First-principles data

Q: What does DFT (LDA) give for SnTi$_2$SSe$_5$ in P3m1 (remark: doubtful: it includes the strain energy of another functional's geometry)?
A: The ΔH$_f$ is -0.9 eV/atom.

Q: What does DFT-r2SCAN give for V$_3$MnGa$_2$C$_2$ in P$\bar{3}$m1 (P$\bar{3}$m1-ordered, unlike-pair fraction 17%)?
A: The ΔH$_f$ is -0.5 eV/atom.

Q: What does BEEF-vdW give for Co$_2$IrSi$_2$ in P3m1 (remark: doubtful: it includes the strain energy of another functional's geometry)?
A: The ΔH$_f$ is 0.0 eV/atom.

Q: What does BEEF-vdW give for La$_2$NiP in Pnma?
A: The ΔH$_f$ is -0.9 eV/atom.

Task: estimate the DFT-HSE06 result for Cu$_3$SbTe$_4$ in Pmm2 (Amm2 configuration) (remark: doubtful: it includes the strain energy of another functional's geometry).
Answer: ΔH$_f$ -0.1 eV/atom

Task: estimate the DFT-PBEsol result for Y2Hf3NbRh6 in I4mm.
Answer: ΔH$_f$ -0.7 eV/atom

Task: estimate the optB88-vdW result for SrMg$_2$PbGe in I4mm (remark: doubtful: it includes the strain energy of another functional's geometry).
Answer: ΔH$_f$ -0.5 eV/atom

Task: estimate the BEEF-vdW result for BaRhPb$_3$ in I4mm.
Answer: ΔH$_f$ -0.4 eV/atom

Q: What does DFT-r2SCAN give for In$_3$Al$_4$P$_4$Bi$_3$ in R3m?
A: The ΔH$_f$ is -0.2 eV/atom.

Task: estimate the DFT-HSE06 result for Co5PdGe3 in Amm2 (remark: doubtful).
Answer: ΔH$_f$ -0.2 eV/atom

Task: estimate the DFT-PBEsol result for Y$_2$NBi in P4/nmm.
Answer: ΔH$_f$ -1.4 eV/atom

Q: What does DFT-PBEsol give for K$_3$MnCl$_5$ in I4/mcm (ferromagnetic)?
A: The ΔH$_f$ is -1.7 eV/atom.

Task: estimate the DFT-r2SCAN result for V$_2$FePt$_5$ in Cmmm (remark: doubtful: it includes the strain energy of another functional's geometry).
Answer: ΔH$_f$ -0.5 eV/atom

Task: estimate the DFT-r2SCAN result for HfCo$_2$Ni$_2$Al$_3$ in P$\bar{4}$m2.
Answer: ΔH$_f$ -0.5 eV/atom

Task: estimate the DFT-PBEsol result for In$_8$C$_4$S$_2$TeSe in Imm2.
Answer: ΔH$_f$ 0.5 eV/atom

Task: estimate the DFT-r2SCAN result for Na$_2$BrI in R$\bar{3}$m.
Answer: ΔH$_f$ -1.7 eV/atom

Q: What does DFT-PBEsol give for Na2AuBi in Cmcm?
A: The ΔH$_f$ is -0.3 eV/atom.

Task: estimate the PET-OMat-S (machine-learned potential) result for Hf$_2$Rh$_6$C in Fm$\bar{3}$m.
Answer: ΔH$_f$ -0.7 eV/atom

Task: estimate the DFT-HSE06 result for Li$_8$SnPbO$_8$ in Amm2.
Answer: ΔH$_f$ -1.8 eV/atom

Q: What does DFT-r2SCAN give for MoNbS$_4$ in Pmma (remark: doubtful: it includes the strain energy of another functional's geometry)?
A: The ΔH$_f$ is -1.1 eV/atom.

Task: estimate the PET-OMat-S (machine-learned potential) result for CuAg$_6$Sb$_2$ in P$\bar{6}$2m.
Answer: ΔH$_f$ 0.1 eV/atom

Q: What does rVV10 give for CdSbI in P2$_1$/m?
A: The ΔH$_f$ is -0.4 eV/atom.

Q: What does DFT-HSE06 give for LaTlS$_2$ in Imma (remark: doubtful: it includes the strain energy of another functional's geometry)?
A: The ΔH$_f$ is -1.6 eV/atom.

Q: What does OFR2 give for TaRu4NiAl2 in R-3m (remark: doubtful: it includes the strain energy of another functional's geometry)?
A: The ΔH$_f$ is -0.5 eV/atom.

Task: estimate the BLYP result for CrAu$_2$ in I4/mmm (remark: doubtful: it includes the strain energy of another functional's geometry).
Answer: ΔH$_f$ 0.1 eV/atom

Task: estimate the DFT-r2SCAN result for SrPd$_2$In in Pmma.
Answer: ΔH$_f$ -0.7 eV/atom

Task: estimate the SevenNet-0 (machine-learned potential) result for CdInAlSe$_4$ in I$\bar{4}$.
Answer: ΔH$_f$ -0.7 eV/atom

Task: estimate the DFT-PBEsol result for RuNiGe$_2$Si$_2$ in R$\bar{3}$m.
Answer: ΔH$_f$ -0.2 eV/atom

Q: What does DFT-r2SCAN give for InScTl2Se4 in P2/m?
A: The ΔH$_f$ is -1.0 eV/atom.

Q: What does TM give for D019 MoCo$_3$ (remark: doubtful: it includes the strain energy of another functional's geometry)?
A: The ΔH$_f$ is 0.0 eV/atom.
When it is measured, the formation enthalpy is -21.2 kJ/mol (298 K, solid-electrolyte emf data).

Task: estimate the DFT-PBEsol result for Sr$_2$NiCu in P6$_3$/mmc.
Answer: ΔH$_f$ 0.0 eV/atom

Q: What does DFT (LDA) give for Rh$_2$MnIn in P4/mmm (remark: doubtful: it includes the strain energy of another functional's geometry)?
A: The ΔH$_f$ is -0.2 eV/atom.